Computed values

Crystal	Space group	System	Theory	Remark	Result	lab value
rhombohedral ordered Sc<sub>0.75</sub>Al<sub>0.25</sub>N	R-3m, #166	-	r2SCAN meta-GGA	-	modulus of rigidity (Hill average) 157.9 GPa; modulus of elasticity (Hill average) 383.4 GPa; single-crystal elastic constant C11 446.4 GPa; single-crystal elastic constant C12 126.7 GPa; single-crystal elastic constant C13 93.85 GPa	-
γ-CuI	F-43m	at 2 GPa	HSE06 hybrid DFT	-	computed E<sub>gap</sub> 2.78 eV	CuI (F-43m) at ambient pressure: band gap 2.9 eV (298 K, direct)
rhombohedral Ca<sub>2</sub>TiSnO<sub>6</sub>	R3m, #160	with the lattice vectors of Pb<sub>2</sub>TiSnO<sub>6</sub>	DFT (PBE)	doubtful	mean Ca-site bond distance (CN = 3) 2.426 Å	-
orthorhombic MoAg	Cmmm, #65	(010) biaxial strain, ε = -1.2%	PW91	doubtful: it relaxed to a cell whose proportions differ from the given one's by over 8%	density of states within about 0.2 eV of the Fermi energy 0.739 states/eV per atom; avg. Fermi velocity v<sub>F</sub> 5.304 10⁵ m/s; energy relative to the unstrained structure 2.793 meV atom⁻¹; average in-plane stress (σ<sub>xx</sub> + σ<sub>yy</sub>)/2 (tensile > 0) -2.284 GPa	-
Mg3CdO4	Pm-3m	-	r2SCAN meta-GGA	-	computed min. direct gap 3.884 eV	-
simple cubic Bi	-	-	DFT (PBEsol)	-	bulk modulus B<sub>0</sub> 54 GPa	Bi (R-3m): bulk modulus 31.5 GPa (300 K)
Ag2Al2SeS3	C2	+1.5% biaxial strain in the (001) plane	DFT (PBEsol)	-	harmonic mean of the directional hole effective masses 0.549 mₑ; energy relative to the unstrained structure 2.361 meV atom⁻¹; average in-plane stress (σ<sub>xx</sub> + σ<sub>yy</sub>)/2 (tensile > 0) 1.209 GPa	-
monoclinic Ag<sub>3</sub>In<sub>3</sub>Bi<sub>2</sub>	Pm, #6	-	PBE+D3	-	computed E<sub>gap</sub> 0.00 eV	-
monoclinic Fe<sub>3</sub>Se<sub>4</sub>	C2/m, #12	antiferromagnetic order between adjacent (010) planes	DFT (PBEsol)	-	magnetic moment per atom 0.00 μB per atom	Fe3Se4 (C2/m): saturation moment per atom 0.09857 μB (experimental value quoted from Adachi 1961)
orthorhombic MgF<sub>2</sub>	Imma, #74	starting from the Imma phase	PET-MAD-S 1.6 (machine-learned potential)	-	mean atomic volume 18.0 Å^3/atom	MgF2 (P42/mnm): volume 10.87 Å³/atom (diffraction)
monoclinic ordered WGe<sub>0.25</sub>Si<sub>1.75</sub>	Pm, #6	+3.6% shear deformation between [100] and [010]	PET-OMat-S (machine-learned potential)	-	energy relative to the unstrained structure 8.257 meV atom⁻¹; shearing stress 5.309 GPa	-
monoclinic RuNiGe<sub>2</sub>	P2<sub>1</sub>/m, #11	-	DFT (PBEsol)	-	mean atomic volume 13.9 Å^3/atom	-
H2Se	P42nm	-	r²SCAN+D3(BJ)	-	mean atomic volume 16.6 Å^3/atom	-
CoNi2Si6	Immm	+3% biaxial strain in the (001) plane	DFT (PBEsol)	-	density of states within about 0.2 eV of the Fermi energy 0.179 states/eV per atom; energy relative to the unstrained structure 22.09 meV atom⁻¹; average in-plane stress (σ<sub>xx</sub> + σ<sub>yy</sub>)/2 (tensile > 0) 8.542 GPa	-
trigonal MnMg<sub>4</sub>S<sub>5</sub>	P3m1, #156	-	SevenNet-l3i5 (machine-learned potential)	-	modulus of rigidity (Hill average) 18.17 GPa; modulus of elasticity (Hill average) 49.26 GPa; single-crystal elastic constant C11 84.00 GPa; single-crystal elastic constant C12 48.16 GPa; single-crystal elastic constant C13 40.97 GPa; single-crystal elastic constant C33 84.74 GPa	-
orthorhombic ordered Sn<sub>0.5</sub>Si<sub>1.5</sub>GeC	Pmm2, #25	(001) biaxial strain, ε = +0.8%	GFN1-xTB (tight binding)	-	density of states within about 0.2 eV of the Fermi energy 0.189 states/eV per atom; energy relative to the unstrained structure 1.039 meV atom⁻¹; average in-plane stress (σ<sub>xx</sub> + σ<sub>yy</sub>)/2 (tensile > 0) 1.214 GPa	-